Computed values

Formula	Symmetry	System	Method	Remark	Result	experiment
cubic SrCl₂	-	-	GW (G0W0 from PBE)	-	calculated electronic band gap 7.67 eV	band gap = 7.5 eV (Cl K and L2)
WMo₂O₈	P3̄m1, No. 164	+1% (001) biaxial strain	r2SCAN+rVV10	-	volume 15.0 Å3/atom	-
KO	Cmce, No. 64	-0.75% uniaxial strain parallel to [100]	r2SCAN	-	effective mass of electrons 1.00 mₑ	-
Rb₃CrTe₄	I4̄3m, No. 217	-	r2SCAN+rVV10	-	DOS within ~0.2 eV of E_F 0.644 states/eV per atom; spin polarization near the Fermi level 98.10 %; maximum local spin moment 2.394 μ_B	-
HfTiNi2Ge4	P4mm	-	PBEsol	without LO-TO splitting	highest-frequency Γ mode without LO–TO splitting 274 cm⁻¹	-
Al8P2As4BiSb	I-42m	-	r2SCAN	-	calculated electronic band gap 1.16 eV	-
Os₃Ge	P6₃/mmc, No. 194	-	PBEsol	-	volume 14.1 Å3/atom	-
bcc Y	-	at 2 GPa	HSE06	-	calculated electronic band gap 0.00 eV	Y (α, P63/mmc) at ambient pressure: band gap = 0 eV (a metal, no gap)
La₂Cu₂O₅	Pbam, No. 55	-1.6% (100) biaxial strain	r2SCAN	-	length of lattice vector a 5.550 Å; b 10.34 Å; unit cell dimension c 3.832 Å; volumetric mass density 7.325 g/cm3; mean nearest-neighbour distance 2.038 Å; shortest center-to-vertex distance in the Cu coordination polyhedron 1.909 Å	La2Cu2O5 (Pbam): a = 5.549, b = 10.477, c = 3.88 Å (diffraction, on the paper's own axes)
WSb₂	Pnnm, No. 58	-	LAK	-	DOS within ~0.2 eV of E_F 0.746 states/eV per atom	-
MgScAlTe₄	I4̄, No. 82	-0.5% uniaxial strain parallel to [110]	PBEsol	-	effective mass of electrons 0.50 mₑ	-
TaNi	Pm3̄m, No. 221	-	EAM (force field)	doubtful: the cell is unstable against strain in DFT	B_0 157 GPa	-
Sc₂Bi₂TeSe	P4mm, No. 99	-	PBEsol	-	lowest zone-center optical phonon frequency (negative if imaginary) -32.93 cm⁻¹	-
LaNa₂BiS₄	P1̄, No. 2	-3% uniaxial strain parallel to [001]	r2SCANh	-	calculated lowest direct bandgap 3.522 eV	-
Sr₃Mg₂Ag₂P₄	P3̄m1, No. 164	-	PBEsol	without LO-TO splitting	highest-frequency Γ mode without LO–TO splitting 331 cm⁻¹	-
PbTaNO₂	Imma, No. 74	cell parameters taken from BaTaNO₂	HSE06	doubtful	effective mass of electrons 0.42 mₑ	-
AmI₃	P6₃/m, No. 176	-	LDA+U	-	net spin moment 1.51 μB per atom	-
MnAu₅	Pmmn, No. 59	-2.4% (100) biaxial strain	PBEsol	-	maximum distance from Mn to its first-shell neighbors 2.874 Å; strain along the (100) plane normal 4.276 %	-
Cd₃Hg₂S₃Te₂	I4̄m2, No. 119	-	SevenNet-0 (machine-learned potential)	-	volume 30.2 Å3/atom	-
Ni₇Cu₂	P3̄1m, No. 162	-	v2-sregTM	-	net spin moment 0.44 μB per atom	-
CS₂	Cmce, No. 64	at 4 GPa	LDA	-	calculated lowest direct bandgap 1.822 eV	-
MoCoSi	Pnma, No. 62	-	LAK	-	DOS within ~0.4 eV of E_F 0.741 states/eV per atom	-
InWN₃	Pmc2₁, No. 26	+2% (001) biaxial strain	AK13	-	photon energy at which the absorption coefficient reaches 10 μm⁻¹ 2.213 eV; spectral reflectance at 589 nm 35.95 %; refractive index n (λ = 589 nm) 3.955; imaginary refractive index (589 nm) 0.380; refractive index n (λ = 193 nm) 1.974; imaginary refractive index (193 nm) 1.667	-
BaCu₂InS₄	I4̄2m, No. 121	-	AM05	-	calculated electronic band gap 0.00 eV	-